crystal	symmetry	system	theory	remark	result	experimental value
PtNiSi2	Pmc21	+0.8% biaxial strain in the (010) plane	PBE	doubtful: the average over energy may be far from the value at the Fermi level itself, and can even change the other way	near-Fermi-level density of states (DOS, window half-width ≈ 0.4 eV) 0.288 states/eV per atom	-
Ir₂AgCuAl₁₂	P3m1	at 20 gigapascals	PBEsol	-	near-Fermi-level density of states (DOS, window half-width ≈ 0.4 eV) 0.325 states/eV per atom	-
W₃Mo₅N₈	P3m1	+2.4% uniaxial deformation along [0001], cell otherwise fixed	PBEsol	-	near-Fermi-level density of states (DOS, window half-width ≈ 0.4 eV) 0.398 states/eV per atom; elastic strain energy 13.03 meV atom⁻¹; uniaxial stress σ (positive in tension) 17.94 GPa	-
MgMn2Se4	Fd-3m	spins ferromagnetic	WC	doubtful	near-Fermi-level density of states (DOS, window half-width ≈ 0.4 eV) 0.745 states/eV per atom; electron spin polarization in an energy window around EF -59.12 %	-
Ba₂AuGaBr₈	P4mm	-	rev-vdW-DF2	doubtful	near-Fermi-level density of states (DOS, window half-width ≈ 0.4 eV) 0.163 states/eV per atom	-
V₂S₃Se	P-6m2	-	PBE+D3(BJ)	-	near-Fermi-level density of states (DOS, window half-width ≈ 0.4 eV) 0.504 states/eV per atom; electron spin polarization in an energy window around EF -13.63 %; maximum atom-resolved spin moment 0.752 Bohr magnetons	-
FePt₃Ni₂	Pmmm	-	PBE	doubtful: the average over energy may be far from the value at the Fermi level itself, and can even change the other way	near-Fermi-level density of states (DOS, window half-width ≈ 0.4 eV) 1.221 states/eV per atom; electron spin polarization in an energy window around EF -41.52 %	-
Te	Cmmm	-	LDA	-	near-Fermi-level density of states (DOS, window half-width ≈ 0.4 eV) 0.593 states/eV per atom; VRH shear modulus G 9.14 GPa; Young's modulus (Voigt–Reuss–Hill average) 26.07 GPa; Voigt-Reuss-Hill Poisson ratio ν_VRH 0.426; longitudinal sound speed in the polycrystalline material 3.245 km/s; transverse sound velocity vt of the polycrystalline aggregate 1.164 km/s	Te (P3121): shear modulus 15.7 GPa (291 K), Young's modulus 41 GPa; Te (P3221): transverse speed of sound 1.41 km/s (polycrystal, 98% dense, ultrasonic pulse-echo); Te (hexagonal, P3121): Poisson's ratio 0.33, longitudinal speed of sound 2610 m/s (293 K)
W2GeSiO8	Pmmm	-	PBEsol	-	near-Fermi-level density of states (DOS, window half-width ≈ 0.4 eV) 0.325 states/eV per atom	-
TaWMoP3	P3m1	-	PBEsol	-	near-Fermi-level density of states (DOS, window half-width ≈ 0.4 eV) 0.414 states/eV per atom	-
HfMoWTiO₈	Pmmm	(100) biaxial strain, ε = +2%	LAK	doubtful: the average over energy may be far from the value at the Fermi level itself, and can even change the other way	near-Fermi-level density of states (DOS, window half-width ≈ 0.4 eV) 0.318 states/eV per atom	-
MoMn3O8	P2/m	-	PBE	-	near-Fermi-level density of states (DOS, window half-width ≈ 0.4 eV) 0.360 states/eV per atom; electron spin polarization in an energy window around EF -3.98 %; maximum atom-resolved spin moment 2.335 Bohr magnetons	-